DFT results

When hexagonal perovskite Ba5Nb4O15 is calculated with HSEsol, the theoretical band gap is 4.22 eV. In the lab, it shows a band gap of 3.78 eV (powder, diffuse reflectance).
We ran AMSET without the carriers' screening of phonons (r²SCAN's bands fitted to HSE06's, with spin-orbit coupling) on LiCuIn2Te4 (I-4) and found that its AMSET-predicted Seebeck coefficient α at 900 K for 10¹⁹ cm⁻³ electron doping is -261 μV/K, its 1/τ_POP (electrons, pure crystal, 900 K) is 82.1 per ps and its relative contribution of polar optical phonons to electron scattering in the pure crystal at 900 K is 90 %.